Computed values

The neutral point defect S_{Cd} (next to 4 S) in Cd2SSe (space group #156) (32-atom simulation cell) was studied in PBE0@PBE, where its calculated widest band gap in the vicinity of the Fermi level equals 2.274 eV and its calculated highest occupied to lowest unoccupied eigenvalue gap equals 2.274 eV. AlCsTe2 (space group #140) was studied in GGA-PBEsol, where its calculated widest band gap in the vicinity of the Fermi level equals 1.822 eV and its calculated highest occupied to lowest unoccupied eigenvalue gap equals 1.822 eV. KAgF4 (potassium tetrafluoroargentate) (space group #140) was studied in CAM-B3LYP, where its calculated widest band gap in the vicinity of the Fermi level equals 7.293 eV and its calculated highest occupied to lowest unoccupied eigenvalue gap equals 7.293 eV. Within HLE17, the point defect I_{S} (site 3 of 3) in a sheet of Zr4S7Se (1 out of 21) is found to have a calculated widest band gap in the vicinity of the Fermi level of 1.452 eV and a calculated highest occupied to lowest unoccupied eigenvalue gap of 0.000 eV. Within GGA-PBEsol, the point defect S_{Se} in ZrLi2Cs2Se4 (space group #21) (1 out of 16) is found to have a calculated widest band gap in the vicinity of the Fermi level of 2.434 eV and a calculated highest occupied to lowest unoccupied eigenvalue gap of 2.434 eV. When undoped Zn3Ta2O8 (C2/c) is measured, the band gap is 4.5 eV (powder, UV-Vis diffuse reflectance). Within HSE, Ge substituting for Zn (site 1 of 2) in Zn3Ta2O8 (space group C2/c) (1 in 6) is found to have a calculated widest band gap in the vicinity of the Fermi level of 3.710 eV and a calculated highest occupied to lowest unoccupied eigenvalue gap of 3.710 eV. Within HSE, Sn2Zr2S3Se5 (space group #156) is found to have a calculated widest band gap in the vicinity of the Fermi level of 1.000 eV and a calculated highest occupied to lowest unoccupied eigenvalue gap of 1.000 eV. The point defect Zn_{Al} in TaAlPb2O6 (space group #225) (1 out of 4) was studied in HSE, where its calculated widest band gap in the vicinity of the Fermi level equals 3.862 eV and its calculated highest occupied to lowest unoccupied eigenvalue gap equals 0.000 eV.